Computed values

- cubic PbTiO3 (No. 221): DFT (PBEsol) (remark: doubtful) mean electron effective mass 0.65 electron masses
- wurtzite MgTe, -1.5% biaxial strain in the (0001) plane: MACE-MPA-0+D3(BJ) (machine-learned potential) energy relative to the unstrained cell 3.479 meV/atom, mean in-plane stress, positive in tension -1.154 GPa
- rhombohedral SbScSe2Te (No. 160): PBE+D3(BJ) (remark: without LO-TO splitting) highest zone-center phonon frequency 255 cm⁻¹
- cubic ordered Ta3Ga0.5Al0.5 (No. 200): DFT (PBEsol) density of states within about 0.2 eV of the Fermi level 1.294 states/eV per atom
- hcp Tm (P63/mmc), -3% biaxial strain in the (0001) plane: DFT (PBE) net magnetic moment 1.15 μB per atom [observed: unstrained Tm (P63/mmc): saturation moment per atom 7.14 μB (low-temperature saturation magnetization)]
- rock-salt TaC (No. 225), at 2.5 GPa: DFT (PBE) (remark: without LO-TO splitting) highest zone-center phonon frequency 548 cm⁻¹
- orthorhombic TiWO5 (No. 38): r2SCAN meta-GGA formation energy -2.62 eV per atom
- trigonal ordered Cd0.5Zn0.5Te (No. 156), -0.75% uniaxial strain along [11-20]: DFT (PBEsol) calculated smallest direct gap 0.724 eV
- InGaPAs (P-4m2), -3.6% biaxial strain in the (110) plane, other dimensions held: HSE06@PBE calculated band gap 1.31 eV
- tetragonal NbRu: DFT (PBEsol) volume 15.5 Å³ per atom [observed: volume 15.21 Å³/atom (diffraction)]
- tetragonal ordered PbS0.5Se0.5 (No. 129), -1.5% biaxial strain in the (001) plane: r2SCAN meta-GGA volume 27.4 Å³ per atom
- simple cubic As: r2SCAN+D3(BJ) volume 19.4 Å³ per atom [observed: As (R-3m): volume 21.53 Å³/atom (diffraction)]
- MnP-type NiGe, -1% biaxial strain in the (010) plane: DFT (PBE) (remark: doubtful) energy relative to the unstrained cell 1.433 meV/atom
- tetragonal GdNiAl3 (No. 107): MACE-MPA-0 (machine-learned potential) (remark: without LO-TO splitting) highest zone-center phonon frequency 348 cm⁻¹
- orthorhombic TaCrN2 (No. 44): r2SCAN meta-GGA volume 9.5 Å³ per atom
- HfReS2Se2 (P3m1), on the lattice of MoReS2Se2: DFT-LDA density of states at the Fermi level 0.841 states/eV per atom